First-principles data

| compound | space group | system | theory | remark | result | experiment |
|---|---|---|---|---|---|---|
| Au2As | Immm | - | DFT (PBEsol) | - | λ 0.955; electron mean free path at 300 K 3.949 nm | - |
| SiP | R-3m, No. 166 | -1% biaxial strain in the (0001) plane | BLYP+D3 | - | V/N 21.6 A^3/atom | unstrained SiP (Cmc21): volume 20.64 Å³/atom (293 K, diffraction) |
| chalcopyrite-ordered In₀.₅Ga₀.₅As | - | - | HSE06 hybrid DFT | - | ΔEf -0.40 eV/atom | - |
| CsKAgSb | P2₁/m, No. 11 | -2.4% biaxial strain in the (001) plane | vdW-DF-cx | - | E_strained − E_unstrained 2.957 meV per atom; average in-plane normal stress (+ tensile, − compressive) -0.553 GPa | - |
| ordered Hg₀.₈Mg₀.₂S₀.₈Te₀.₂ | Imm2, No. 44 | - | HISS | - | electron effective mass m* 0.10 m0 | - |
| Sr2Sb2O7 | Imma | - | DFT-LDA | doubtful: it includes the strain energy of another functional's geometry | ΔEf -2.53 eV/atom | - |
| SnBr₂I₂ | C2/c, No. 15 | - | HSE06+D3(BJ) | - | calculated band-gap energy 3.06 eV | - |
| Mg2Zn3O5 | I-4m2 | - | DFT-LDA | - | electron effective mass m* 0.24 m0 | - |
| NiAu₂Zn | P4mm, No. 99 | - | HSE06 hybrid DFT | doubtful: it includes the strain energy of another functional's geometry | ΔEf -0.09 eV/atom | - |
| Sr2MoH2 | Fmmm | - | optB88-vdW | - | net magnetic moment μ 0.80 μB/atom | - |
| TaTiW₆ | Cmmm, No. 65 | - | r2SCAN meta-GGA | - | ΔEf -0.06 eV/atom | - |
| HfSnPtSe₅S | P1, No. 1 | - | rVV10 | - | ΔEf -0.62 eV/atom | - |
| LaPdP | P63/mmc | - | WC | without LO-TO splitting | highest optical phonon frequency at Γ 290 cm-1 | - |
| Sn7Si | R3m | - | r2SCAN meta-GGA | without LO-TO splitting | highest optical phonon frequency at Γ 324 cm-1 | - |
| Zr₂TiS₃H₃Br₃ | Cm, No. 8 | - | rev-vdW-DF2 | - | V/N 17.3 A^3/atom | - |
| Ni₅Sn | R32, No. 155 | - | DFT (PBEsol) | - | ΔEf -0.09 eV/atom | - |
| BeZn₂SeTeS | Cm, No. 8 | - | SOGGA11 | - | V/N 21.8 A^3/atom | - |
| antiperovskite Li₃OBr | - | - | r2SCAN meta-GGA | - | harmonic mean of the directional hole effective masses 1.099 m0 | - |
| Tl₂GeSeTe | P2₁/m, No. 11 | - | r2SCAN meta-GGA | - | density ρ 7.194 g/cm3; avg. NN distance rNN 2.791 Å; a 8.859 Å; unit cell dimension b 4.231 Å; cell parameter along the c axis 9.156 Å; conventional unit cell angle β 112.3 degrees | - |
| LiCuSe | F-43m, No. 216 | - | SG4 | without LO-TO splitting | highest optical phonon frequency at Γ 346 cm-1 | - |
| B20 RuGe | P213 | -3% uniaxial strain along [001], other dimensions held | DFT (PBEsol) | without LO-TO splitting | highest optical phonon frequency at Γ 314 cm-1 | - |
| BaMgGaSn₂ | I-4m2, No. 119 | - | DFT (PBEsol) | - | elastic constant C33 56.68 GPa; elastic constant C44 7.02 GPa; orientationally averaged unscreened plasma frequency 4.135 eV; ab-plane unscreened plasma frequency 3.330 eV; c-axis Drude plasma frequency 5.395 eV; direction-averaged ρλ 19.87 10⁻¹⁶ Ω m² | - |
| ordered Sr₀.₅Ca₀.₅Mg₂InSn | Amm2, No. 38 | - | DFT (PBEsol) | - | mean density of states in a window of roughly ±0.2 eV centred on EF 0.277 states/eV per atom; shear modulus (VRH average) 26.68 GPa; modulus of elasticity (Hill average) 65.95 GPa; Poisson's ratio (Voigt–Reuss–Hill average) 0.236; aggregate compressional wave velocity VP 4.235 km/s; transverse wave speed cT in a polycrystalline solid 2.489 km/s | - |
| YAt₃ | Cmcm, No. 63 | - | PET-MAD-S 1.6+D3(BJ) (machine-learned potential) | - | ΔEf -1.44 eV/atom | - |
| BaLaAgO₄ | I4mm, No. 107 | - | HSE06 hybrid DFT | - | V/N 15.4 A^3/atom | - |
| ordered Na₀.₅Li₀.₅O | P-6m2, No. 187 | - | BEEF-vdW | - | harmonic mean of the directional hole effective masses 2.539 m0 | - |
| CuHg₂GaTeS₃ | P1, No. 1 | - | MACE-MPA-0 (machine-learned potential) | - | lowest zone-center optical phonon frequency (negative if imaginary) 27.33 cm-1 | - |
| Cu₂TeBr₆ | R-3, No. 148 | - | rVV10 | - | shear modulus (VRH average) 8.04 GPa; modulus of elasticity (Hill average) 21.32 GPa; elastic constant C11 41.18 GPa; elastic constant C12 18.68 GPa; elastic constant C13 11.30 GPa | - |
| B₂PAs | P-4m2, No. 115 | -1.2% uniaxial strain along [100] | PBEsol on HSE06 bands with spin–orbit coupling | doubtful | directionally averaged electron mobility at 300 K 805.2 cm²/(V s); electron mobility parallel to the applied stress at 300 K 566.1 cm²/(V s); average μe perpendicular to the stress direction at T = 300 K 924.7 cm²/(V s); hole mobility at 300 K averaged over x, y and z 3442 cm²/(V s); longitudinal hole mobility μh (along the stress, T = 300 K) 6147 cm²/(V s); mean hole mobility transverse to the applied stress at 300 K 2090 cm²/(V s) | - |
| Sc₂PbHfO₆ | R3, No. 146 | - | vdW-DF3-opt1 | - | incompressibility 153 GPa | - |
| Sc₂S₂Se | Immm, No. 71 | +2% uniaxial strain along [001] | DFT-LDA | - | E_strained − E_unstrained 1.671 meV per atom; uniaxial normal stress (compression negative) 1.339 GPa | - |
| SrNiP | P-6m2, No. 187 | on the lattice of SrPtP | AM05 | - | mean density of states in a window of roughly ±0.2 eV centred on EF 0.760 states/eV per atom; mean carrier speed at the Fermi energy 3.737 10⁵ m/s | - |